SrMoO4 [P21/c], Ta substituting for Mo, 1 in 4
functional: MS-B86bl
remark: doubtful: it includes the strain energy of another functional's geometry
substitutional energy: 0.24 eV

monoclinic SrCuTaS₄ [P2₁/m], (010) surface plane, 8.3 Å thick layer
functional: r2SCAN+D3(BJ)-ATM+SOC
remark: doubtful: it includes the strain energy of another functional's geometry
γ_surf: 0.26 J/m^2

ZrSSe [P63mc], Te substituting for S, 1 in 8
functional: rVV10
calculated largest gap near EF: 0.393 eV
calculated gap between the highest occupied and lowest unoccupied levels: 0.393 eV
measured: undoped ZrSSe (alloy, P-3m1): band gap 1.32 eV (optical absorption)

tetragonal CuGaSnSe₄ [I4̄], neutral antisite Cu on the Ga sublattice, 35 atoms per supercell
functional: r2SCAN+SOC
calculated largest gap near EF: 0.626 eV
calculated gap between the highest occupied and lowest unoccupied levels: 0.000 eV
measured: undoped CuGaSnSe4 (tetragonal): band gap 1.42 eV

monoclinic ordered Si₀.₅Ge₀.₄Sn₀.₁ [C2]
functional: DFT (r2SCAN)
calculated largest gap near EF: 0.610 eV
calculated gap between the highest occupied and lowest unoccupied levels: 0.610 eV

Ta2W2Mo3P7 [P3m1]
functional: GAM
remark: doubtful
N(E) within ~0.4 eV of EF: 0.376 states/eV per atom

monoclinic MoNiB₂ [P2₁/m], (110) surface plane, 11.6 Å thick layer
functional: DFT (LDA)
remark: doubtful: it includes the strain energy of another functional's geometry
γ_surf: 3.25 J/m^2

tetragonal FePt₈ [I4/mmm], (100) surface plane, 8.3 Å thick layer
functional: hybrid DFT (HSE06)
remark: doubtful: it includes the strain energy of another functional's geometry
γ_surf: 2.23 J/m^2

Ca3AgAu2PSb2 [Amm2]
functional: DFT-PBEsol
cell volume per atom: 22.1 Å3/atom

W₂N₃, substitutional S on the N site (3-fold site) in a sheet, 1 out of 21
functional: HISS
remark: doubtful
work function φ: 7.84 eV

rhombohedral NaZr₂AsTe₂ [R3̄m], (112̄0) surface plane, 7.9 Å thick layer
functional: r2SCAN+SOC
N(E) within ~0.2 eV of EF: 0.427 states/eV per atom

orthorhombic Au₂Ag₃ [Fdd2]
functional: DFT-PBEsol
cell volume per atom: 17.0 Å3/atom

LaLuO2Te [I4mm]
functional: DFT (r2SCAN)
cell volume per atom: 20.2 Å3/atom

monoclinic LuPdAu₃ [Cm]
functional: DFT (r2SCAN)
cell volume per atom: 18.0 Å3/atom

Mg2SiO4 [Fd-3m]
functional: hybrid DFT (HSE06)
lattice parameter a: 5.698 Å
unit-cell edge length c: 8.059 Å
measured: a = 8.06 Å (γ (spinel))

B2 RhIn, substitutional Ta on the Rh site, 1 out of 16
functional: DFT (r2SCAN)
substitutional energy: 2.62 eV

monoclinic AlNbO₄ [C2/c]
functional: SevenNet-0 (machine-learned potential)
remark: without LO-TO splitting
highest-frequency Γ mode without LO–TO splitting: 723 cm⁻¹

Zr3AlN [Cmcm], S substituting for N, 1 in 6
functional: DFT-PBEsol
N(E) within ~0.4 eV of EF: 0.600 states/eV per atom

Pb2Sn2SeTe3 [C2/m]
functional: DFT (LDA)
remark: doubtful: it includes the strain energy of another functional's geometry
enthalpy of formation: -0.38 eV per atom

cubic Ti₂MoAu [Fm3̄m], (110) surface plane, 6.7 Å thick layer
functional: r2SCAN+SOC
remark: doubtful: it includes the strain energy of another functional's geometry
γ_surf: 2.16 J/m^2

tetragonal HfV₂WO₁₀ [P4], neutral missing O atom (next to 1 V), 28 atoms per supercell
functional: DFT-PBEsol
total spin moment per cell: 2 μB
largest atomic spin magnetic moment: 0.644 μB

Ti3Pt [Pm-3n], V substituting for Pt, 1 in 8
functional: r2SCAN+SOC
substitutional energy: 3.48 eV

antiperovskite Sr₃SnO [Pm3̄m]
functional: DFT-PBEsol
enthalpy of formation: -1.57 eV per atom

rhombohedral VP₂S₆ [R3]
functional: sX-LDA
largest atomic spin magnetic moment: 2.013 μB